Computed values

r2SCAN+D3(BJ)-ATM run on monoclinic ordered Sc0.875In0.125N (space group C2/m), +1% biaxial strain in the (010) plane, other dimensions held (remark: doubtful) finished: effective mass of electrons = 0.32 mₑ
hybrid DFT (HSE06) run on rhombohedral BaGeF6 (barium fluorogermanate) (space group R-3m) finished: theoretical direct band gap = 7.935 eV
DFT-LDA run on Bi5SbSe3Te3 (space group P3m1) finished: heat of formation = -0.25 eV/atom
DFT (r2SCAN) run on cubic aluminium nitride (space group F-43m) finished: theoretical direct band gap = 4.878 eV [measured: AlN (F-43m): smallest direct gap 5.93 eV (film, spectroscopic ellipsometry)]